First-principles data

Calculations on InAlN2 (Pmn21) with DFT (r2SCAN) yield a theoretical largest gap near EF of 1.463 eV and a theoretical energy separation between the highest filled and lowest empty states of 1.463 eV. In the lab, Al0.5In0.5N (alloy, wurtzite, P63mc) shows an optical gap of 2.56 eV (film, sputtered on sapphire, degenerate n-type 10^20-10^21 cm-3, Burstein-Moss shifted).
With HSE12, we obtain for Co substituting for Sn in rock-salt SnSe (Fm-3m) (3.7% Co) (remark: doubtful) a theoretical largest gap near EF of 0.827 eV, a theoretical energy separation between the highest filled and lowest empty states of 0.827 eV and a net μ_spin per cell of 3 Bohr magnetons. Experiment gives undoped SnSe (orthorhombic GeS type, Pnma) a band gap of 0.9 eV.
With TASK, we obtain for tetragonal ordered In0.125Ga0.875P (I-4m2) a theoretical largest gap near EF of 2.330 eV and a theoretical energy separation between the highest filled and lowest empty states of 2.330 eV.
Calculations on triclinic ordered Mg0.5Hg0.5Se (P1) with HISS yield a theoretical largest gap near EF of 2.066 eV and a theoretical energy separation between the highest filled and lowest empty states of 2.066 eV.
Calculations on Ta_Zr in monoclinic ZrAg2Rb2S2Se2 (C2) (site fraction 1/4) with DFT (LDA) yield a theoretical largest gap near EF of 1.486 eV and a theoretical energy separation between the highest filled and lowest empty states of 0.000 eV.
With hybrid DFT (HSE06), we obtain for Gd_In in InSb (site fraction 1/16) a theoretical largest gap near EF of 0.682 eV, a theoretical energy separation between the highest filled and lowest empty states of 0.682 eV, a net μ_spin per cell of 7 Bohr magnetons and a maximum local spin moment of 6.938 Bohr magnetons. As measured, undoped InSb (zinc blende, F-43m) has a band gap of 0.17 eV (300 K, FTIR transmittance).
With LAK, we obtain for a sheet of SiBiTe3 a theoretical largest gap near EF of 1.780 eV and a theoretical energy separation between the highest filled and lowest empty states of 1.780 eV.
With DFT (r2SCAN), we obtain for Mo_Zn in ilmenite SnZnO3 (site fraction 1/8) (remark: doubtful: the moment doesn't fit the electron count, so bands are partly filled on this k-mesh) a theoretical largest gap near EF of 2.088 eV and a theoretical energy separation between the highest filled and lowest empty states of 0.000 eV. As measured, undoped SnZnO3 (R-3) has an optical gap of 3.7 eV (at an unstated temperature, by optical absorption).
Calculations on OsClBr3 (Cc) with hybrid DFT (HSE06) yield a theoretical largest gap near EF of 0.932 eV, a theoretical energy separation between the highest filled and lowest empty states of 0.932 eV and a maximum local spin moment of 1.263 Bohr magnetons.
With rev-vdW-DF2, we obtain for triclinic HgCu2Br3I (P1) a theoretical largest gap near EF of 0.244 eV and a theoretical energy separation between the highest filled and lowest empty states of 0.244 eV.
With PBEsol0, we obtain for a neutral O vacancy (site 1 of 2) in CdO (Pmmn) (24-atom cell) a theoretical largest gap near EF of 1.469 eV and a theoretical energy separation between the highest filled and lowest empty states of 1.469 eV. In the lab, undoped CdO (Fm-3m) shows a band gap of 0.8 eV.
Calculations on rhombohedral TaSr3LiO6 (R-3c) with r2SCAN+D3(BJ)-ATM yield a theoretical largest gap near EF of 4.355 eV and a theoretical energy separation between the highest filled and lowest empty states of 4.355 eV.